monoclinic Sn3Pt7 (space group C2/m, No. 12), (100) surface, film thickness 15.2 Å by r2SCAN+SOC -> density of states within about 0.2 eV of the Fermi level 0.340 states/eV per atom
tetragonal Li2BrI (space group I-42d, No. 122) by DFT-r2SCAN -> computed band gap 5.05 eV
rhombohedral CuScO2, Te_Cu center, sublattice concentration 1/7 by DFT-HSE06 -> computed widest gap near the Fermi level 2.117 eV, computed gap between filled and empty levels 0.000 eV, net spin moment of the cell 1 μB, largest spin moment on one atom 0.321 μB [measured: undoped CuScO2 (3-layer polytype, R-3m): optical gap 3.88 eV (powder, UV-vis absorption spectra)]
fergusonite lanthanum niobate, S_O center (site 2 of 2), sublattice concentration 1/16 by evGW0@r2SCAN -> computed widest gap near the Fermi level 4.855 eV, computed gap between filled and empty levels 4.855 eV [measured: undoped LaNbO4 (monoclinic fergusonite, C2/c): band gap 4.35 eV (powder, UV-vis diffuse reflectance)]